nickel telluride (NiTe₂), 2D slab | PBEsol (remark: without LO-TO splitting) | top optical phonon: 245 cm-1
sodium silver selenide (NaAgSe) (space group P4/nmm, no. 129), +1.5% biaxial strain in the (001) plane | PBE (remark: doubtful: the pseudopotential, basis or grid may have caused an error; without LO-TO splitting) | top optical phonon: 165 cm-1
ordered Sr₀.₅Ca₀.₅SnO₃ (space group Pmma, no. 51), Pmma order with 33% unlike pairs | r2SCAN | energy relative to the Imm2 order: 2.875 meV/atom
lithium antimonide (Li₅Sb) (space group R32, no. 155) | revPBE | density of states within about 0.2 eV of the Fermi level: 0.396 states/eV per atom
KRbInLiCl6 (space group F-43m) | PBEsol+D3 (remark: doubtful: it includes the strain energy of another functional's geometry) | energy of formation: -1.95 eV/atom
cubic BN, +1% biaxial strain in the (001) plane | MACE-MPA-0 (machine-learned potential) | energy relative to the unstrained cell: 2.960 meV/atom | mean in-plane stress, positive in tension: 7.906 GPa
SrGaGeH (space group P3m1, no. 156) | MACE-MPA-0 (machine-learned potential) | shear modulus (Hill average): 32.44 GPa | Young's modulus (Hill average): 78.63 GPa | elastic constant C11: 104.1 GPa | elastic constant C12: 25.40 GPa | elastic constant C13: 24.60 GPa | elastic constant C33: 63.07 GPa
strontium iron titanium oxide (SrFe₂TiO₆) (space group P4/mmm, no. 123) | CHGNet 0.3.0 (machine-learned potential) | elastic constant C44: 61.20 GPa | Poisson's ratio (Hill average): 0.325 | longitudinal speed of sound in a polycrystal: 7.417 km/s | transverse speed of sound in a polycrystal: 3.779 km/s | elastic Debye temperature: 563.3 K
ZrSn₃S₆Te₂ (space group Cm, no. 8) | PET-OMAD-S (machine-learned potential) | lowest optical phonon at the zone centre (negative if imaginary): 37.21 cm⁻¹
BiSc2F9 (space group Cmmm) | PET-MAD-S 1.6 (machine-learned potential) | lowest optical phonon at the zone centre (negative if imaginary): -147.5 cm⁻¹
VSnSe2S2 (space group P3m1), -4.5% uniaxial strain along [1-100] | PBE+D3(BJ) | density of states within about 0.2 eV of the Fermi level: 0.304 states/eV per atom | spin polarisation near the Fermi level: 70.35 % | largest spin moment on one atom: 1.170 μB | energy relative to the unstrained cell: 13.16 meV/atom | uniaxial stress, positive in tension: -4.416 GPa
TiSiC2 (space group R3m), on the lattice of HfSiC2 | GW (G0W0 from PBE) | theoretical band gap: 1.68 eV
BaCaZr2O6 (space group Amm2) | PBEsol | volume: 14.3 Å³/atom
SnGe₅Se₂Te₄ (space group Cm, no. 8) | r2SCAN+rVV10 | hole mass (harmonic mean over directions): 0.191 m_e
Ga₃P₂As (space group P3m1, no. 156), +0.8% biaxial strain in the (0001) plane | HSE06@PBE | theoretical smallest direct gap: 2.015 eV
BaSrTi2O6 (space group P4/mmm), +1.5% biaxial strain in the (100) plane | PBE (remark: doubtful) | hole mass (harmonic mean over directions): 1.136 m_e
zirconium niobium vanadium silicide (Zr₂NbVSi₄) (space group Pmmm, no. 47) | PBE | volume: 16.3 Å³/atom
BC2N (space group Pmm2), +3% uniaxial strain along [010] | PET-OMat-S (machine-learned potential) | volume: 6.1 Å³/atom
MoNi₂Sn intermetallic (space group Fm3̄m, no. 225), +1% biaxial strain in the (001) plane | MACE-MPA-0 (machine-learned potential) | energy relative to the unstrained cell: -0.619 meV/atom | mean in-plane stress, positive in tension: -0.527 GPa
BaMn2As2 (space group I4/mmm), spins ferromagnetic | PBE | theoretical band gap: 0.00 eV; vs experiment: BaMn2As2 (I4/mmm): band gap 0.86 eV (single crystal, infrared transmission)
Pd₅Cu₂ intermetallic (space group C2/m, no. 12) | PBE | lattice constant a: 11.76 Å | lattice constant b: 2.761 Å | lattice constant c: 6.703 Å | density: 10.81 g/cm³ | mean distance to the nearest neighbour: 2.673 Å | β of the conventional cell: 111.5 °
iridium ruthenium platinum silicide (Ir₂RuPtSi₈) (space group Pmm2, no. 25) | PBE | volume: 15.7 Å³/atom
TaRhCo₂ intermetallic (space group P4/mmm, no. 123), +0.75% biaxial strain in the (100) plane | PBEsol | volume: 12.6 Å³/atom
rock-salt InSb | PBE | density of states within about 0.2 eV of the Fermi level: 0.626 states/eV per atom | mean Fermi velocity: 9.967 10⁵ m/s